Simulation summary

crystal; space group; functional; remark; result; experiment
Y3FeAl3Ge2; P-62m, hexagonal; r2SCAN meta-GGA; -; "largest local moment 2.09 Bohr magnetons; volume magnetization μ0M 0.00 T; absolute DOS spin polarization at EF 0.0 %; min(E_non-FM) − EFM -197 meV per magnetic atom"; -
FeIr4Al3; Im-3m, cubic; r2SCAN meta-GGA; -; "largest local moment 3.35 Bohr magnetons; volume magnetization μ0M 0.00 T; absolute DOS spin polarization at EF 0.0 %; min(E_non-FM) − EFM -111 meV per magnetic atom"; -
Sr2FeO3Cl; P4/nmm, tetragonal; r2SCAN+U+rVV10; -; "largest local moment 3.76 Bohr magnetons; volume magnetization μ0M 0.00 T; min(E_non-FM) − EFM -191 meV per magnetic atom"; ordered moment = 3.93 μB (for Fe, at 4 K, by neutron diffraction, on a powder)
Ca2MnO3; Fddd; r2SCAN meta-GGA; -; "largest local moment 4.28 Bohr magnetons; volume magnetization μ0M 0.00 T; min(E_non-FM) − EFM -10 meV per magnetic atom"; -
KCrF3 (potassium chromium trifluoride); P3121, trigonal; PBE+U; -; "largest local moment 3.10 Bohr magnetons; volume magnetization μ0M 0.60 T; min(E_non-FM) − EFM 15 meV per magnetic atom"; KCrF3 (monoclinic perovskite (I112/m), C2/m): ordered moment = 3.34 μB (for Cr, 10 K, neutron powder diffraction)
Li2BaMn2As3; Cmc21; r2SCAN meta-GGA; -; "largest local moment 4.11 Bohr magnetons; volume magnetization μ0M 0.60 T; absolute DOS spin polarization at EF 100 %; min(E_non-FM) − EFM 10 meV per magnetic atom"; -
cubic perovskite EuPdH3; -; DFT (PBE); -; "largest local moment 6.68 Bohr magnetons; volume magnetization μ0M 1.47 T; absolute DOS spin polarization at EF 73 %; min(E_non-FM) − EFM 6 meV per magnetic atom"; -
SrCuF4; I4/mcm; DFT (PBE); -; "largest local moment 0.70 Bohr magnetons; volume magnetization μ0M 0.00 T; min(E_non-FM) − EFM -2 meV per magnetic atom"; -
Co4Ni; P4/mmm; r2SCAN meta-GGA; -; "largest local moment 2.07 Bohr magnetons; volume magnetization μ0M 1.78 T; absolute DOS spin polarization at EF 70 %; min(E_non-FM) − EFM 52 meV per magnetic atom"; Ni0.2Co0.8 (alloy, hcp, P63/mmc): saturation magnetisation = 1.635 T
K4Ag3O4; C2/m, monoclinic; r2SCAN meta-GGA; -; "largest local moment 0.35 Bohr magnetons; volume magnetization μ0M 0.00 T; min(E_non-FM) − EFM -11.5 meV per magnetic atom"; -
tetragonal dimanganese arsenide; -; DFT (PBE); -; "largest local moment 3.11 Bohr magnetons; volume magnetization μ0M 0.00 T; absolute DOS spin polarization at EF 0.0 %; min(E_non-FM) − EFM -77 meV per magnetic atom"; ordered moment = 3.5 μB (Cu2Sb (C38) type, for Mn, 298 K, B site, neutron diffraction)
SrMnO3 (strontium manganite); R-3m, rhombohedral; r2SCAN+U; the magnetic order is undecided; "largest local moment 2.59 Bohr magnetons; volume magnetization μ0M 0.00 T; min(E_non-FM) − EFM -1.6 meV per magnetic atom"; SrMnO3 (cubic, Pm-3m): ordered moment = 2.6 μB (for Mn, 77 K)
MnRu2O6; P-31m, trigonal; r2SCAN+U; -; "largest local moment 3.83 Bohr magnetons; volume magnetization μ0M 0.12 T; absolute DOS spin polarization at EF 100 %"; -
Rb3K2Fe2F9; C2/c, monoclinic; r2SCAN+U; -; "largest local moment 3.45 Bohr magnetons; volume magnetization μ0M 0.00 T; min(E_non-FM) − EFM -29 meV per magnetic atom"; -
gamma′-Fe4C; Pm-3m; r2SCAN meta-GGA; -; "largest local moment 3.20 Bohr magnetons; volume magnetization μ0M 2.25 T; absolute DOS spin polarization at EF 66 %; min(E_non-FM) − EFM 64 meV per magnetic atom"; -
MnSeO3 (manganese selenite); Pnma, orthorhombic; r2SCAN meta-GGA; -; "largest local moment 4.21 Bohr magnetons; volume magnetization μ0M 0.00 T; min(E_non-FM) − EFM -26 meV per magnetic atom"; ordered moment = 4.64 μB (for Mn, 2.6 K, neutron powder diffraction)